Calculated properties

formula & space group & case & functional & remark & result & observed \\
\hline
MgHfZnCd & Cm, No. 8 & - & PET-OMAD-S (machine-learned potential) & - & GH 41.03 GPa; E_VRH 105.5 GPa; largest normal-mode wavenumber at the simulation cell's Brillouin-zone center 255.9 1/cm; energy relative to the ordered Pmmm structure -8.109 meV per atom; isotropic Poisson ratio (VRH) 0.286; longitudinal sound speed in the polycrystalline material 4.028 km/s & - \\
Cu₃AsS₃Se & Amm2, No. 38 & - & PET-OMat-S (machine-learned potential) & - & GH 27.66 GPa; E_VRH 73.37 GPa; largest normal-mode wavenumber at the simulation cell's Brillouin-zone center 307.9 1/cm; energy relative to the ordered Cm structure 1.032 meV per atom; isotropic Poisson ratio (VRH) 0.326; longitudinal sound speed in the polycrystalline material 4.775 km/s & - \\
NbRu5NiAl5 & I-4m2 & - & SevenNet-l3i5 (machine-learned potential) & - & GH 66.49 GPa; E_VRH 180.4 GPa; elastic stiffness c11 299.6 GPa; elastic stiffness c12 155.6 GPa; elastic stiffness c13 169.3 GPa; elastic stiffness c33 296.7 GPa & - \\
CaPd₄In₂Sn & R-3m, No. 166 & - & PET-OMat-S (machine-learned potential) & - & GH 22.47 GPa; E_VRH 62.17 GPa; elastic stiffness c11 134.9 GPa; elastic stiffness c12 74.00 GPa; elastic stiffness c13 65.29 GPa; elastic stiffness c33 121.0 GPa & - \\
Lu₂AlNbO₇ & Cm, No. 8 & - & MACE-MPA-0 (machine-learned potential) & - & GH 48.00 GPa; E_VRH 127.0 GPa; isotropic Poisson ratio (VRH) 0.323; longitudinal sound speed in the polycrystalline material 5.485 km/s; polycrystalline shear wave velocity 2.805 km/s; elastic Debye temperature θD 384.6 K & - \\
Co₂Fe₅Pd₃ & P2/m, No. 10 & - & SevenNet-l3i5 (machine-learned potential) & - & GH 44.53 GPa; E_VRH 121.4 GPa; isotropic Poisson ratio (VRH) 0.363; longitudinal sound speed in the polycrystalline material 4.753 km/s; polycrystalline shear wave velocity 2.206 km/s; elastic Debye temperature θD 314.6 K & - \\
Cu8SF6 & R-3 & - & PET-MAD-S 1.6+D3(BJ) (machine-learned potential) & doubtful: it relaxed to a cell whose proportions differ from the given one's by over 8% & GH 10.85 GPa; E_VRH 30.53 GPa; elastic stiffness c11 71.53 GPa; elastic stiffness c12 42.83 GPa; elastic stiffness c13 47.61 GPa; elastic stiffness c33 73.37 GPa & - \\
Ba₂ZnSeO₆ & R-3m, No. 166 & - & PET-MAD-S 1.6 (machine-learned potential) & - & GH 62.45 GPa; E_VRH 159.0 GPa; elastic stiffness c11 211.0 GPa; elastic stiffness c12 74.62 GPa; elastic stiffness c13 62.77 GPa; elastic stiffness c33 230.1 GPa & - \\
GaAsO₃ & R3m, No. 160 & - & LDA & doubtful: the cell is unstable against strain in DFT & GH 22.57 GPa; E_VRH 63.40 GPa; elastic stiffness c11 239.1 GPa; elastic stiffness c12 139.1 GPa; elastic stiffness c13 41.79 GPa; elastic stiffness c33 146.3 GPa & - \\
D03 triiron silicide & - & - & r2SCAN & doubtful & GH 48.43 GPa; E_VRH 133.1 GPa; isotropic Poisson ratio (VRH) 0.374 & shear modulus = 88 GPa (experimental value quoted from Rausch and Kayser), Young's modulus = 200 GPa (polycrystal, 293 K, flexural resonance) \\
α-oxygen & - & started as C2/m & LDA & - & GH 2.69 GPa; E_VRH 7.32 GPa; largest on-site spin moment 1.000 μ_B; isotropic Poisson ratio (VRH) 0.357 & - \\
CaRhFeGe₂ & I-4m2, No. 119 & - & PET-OMat-S (machine-learned potential) & - & GH 52.36 GPa; E_VRH 134.6 GPa; elastic stiffness c11 182.0 GPa; elastic stiffness c12 68.04 GPa; elastic stiffness c13 73.93 GPa; elastic stiffness c33 148.5 GPa & - \\
Ta₂Mn₃Au & P6₃/mmc, No. 194 & - & MACE-MPA-0 (machine-learned potential) & - & GH 49.21 GPa; E_VRH 137.2 GPa; elastic stiffness c11 311.4 GPa; elastic stiffness c12 229.4 GPa; elastic stiffness c13 153.4 GPa; elastic stiffness c33 280.2 GPa & - \\
Ti₅VC₂ & Pm, No. 6 & - & PET-OMat-S (machine-learned potential) & - & GH 60.40 GPa; E_VRH 157.6 GPa; isotropic Poisson ratio (VRH) 0.304; longitudinal sound speed in the polycrystalline material 6.802 km/s; polycrystalline shear wave velocity 3.608 km/s; elastic Debye temperature θD 497.4 K & - \\
PtAl₅ & P-3m1, No. 164 & - & EAM (force field) & doubtful: it relaxed to a cell whose proportions differ from the given one's by over 8% & GH 36.12 GPa; E_VRH 95.95 GPa; elastic stiffness c11 172.2 GPa; elastic stiffness c12 86.62 GPa; elastic stiffness c13 65.00 GPa; elastic stiffness c33 102.1 GPa & - \\
YbPd₅Al₂ & I4/mmm, No. 139 & - & SevenNet-0 (machine-learned potential) & - & GH 30.40 GPa; E_VRH 84.44 GPa; elastic stiffness c11 156.4 GPa; elastic stiffness c12 100.0 GPa; elastic stiffness c13 117.7 GPa; elastic stiffness c33 157.6 GPa & - \\
CaY2O4 & Fd-3m & - & AM05 & - & GH 46.71 GPa; E_VRH 123.1 GPa; elastic stiffness c11 155.4 GPa; elastic stiffness c12 91.43 GPa; elastic stiffness c44 60.18 GPa & - \\
MoMnGaC & P-3m1, No. 164 & - & HSE06 & doubtful & GH 105.7 GPa; E_VRH 251.8 GPa; elastic stiffness c11 262.1 GPa; elastic stiffness c12 43.94 GPa; elastic stiffness c13 84.89 GPa; elastic stiffness c33 278.2 GPa & - \\
InAl₃AsSb₃ & R3m, No. 160 & - & SevenNet-l3i5 (machine-learned potential) & - & GH 17.95 GPa; E_VRH 47.95 GPa; elastic stiffness c11 74.48 GPa; elastic stiffness c12 36.13 GPa; elastic stiffness c13 33.93 GPa; elastic stiffness c33 81.25 GPa & - \\
VAu₃ & Pm-3m, No. 221 & - & MACE-MPA-0 (machine-learned potential) & - & GH 27.32 GPa; E_VRH 76.20 GPa; elastic stiffness c11 139.0 GPa; elastic stiffness c12 111.3 GPa; elastic stiffness c44 42.93 GPa; isotropic Poisson ratio (VRH) 0.395 & - \\
Cs₄Na₂SbP & P-6m2, No. 187 & - & PET-MAD-S 1.6 (machine-learned potential) & - & GH 7.51 GPa; E_VRH 18.76 GPa; elastic stiffness c11 23.54 GPa; elastic stiffness c12 9.88 GPa; elastic stiffness c13 8.21 GPa; elastic stiffness c33 15.51 GPa & - \\
Sr2CdBi2 & Cmc21 & - & SevenNet-0 (machine-learned potential) & - & GH 10.90 GPa; E_VRH 28.96 GPa; isotropic Poisson ratio (VRH) 0.328; longitudinal sound speed in the polycrystalline material 2.553 km/s; polycrystalline shear wave velocity 1.290 km/s; elastic Debye temperature θD 130.7 K & - \\
Cd₂Pb₃S₃Se₂ & R-3m, No. 166 & - & PET-OMat-S (machine-learned potential) & - & GH 20.05 GPa; E_VRH 53.66 GPa; elastic stiffness c11 78.63 GPa; elastic stiffness c12 43.21 GPa; elastic stiffness c13 43.36 GPa; elastic stiffness c33 81.19 GPa & - \\
Fe₄PtPd₃ & C2/m, No. 12 & - & SevenNet-0 (machine-learned potential) & - & GH 51.92 GPa; E_VRH 136.3 GPa; isotropic Poisson ratio (VRH) 0.313; longitudinal sound speed in the polycrystalline material 4.149 km/s; polycrystalline shear wave velocity 2.165 km/s; elastic Debye temperature θD 300.5 K & - \\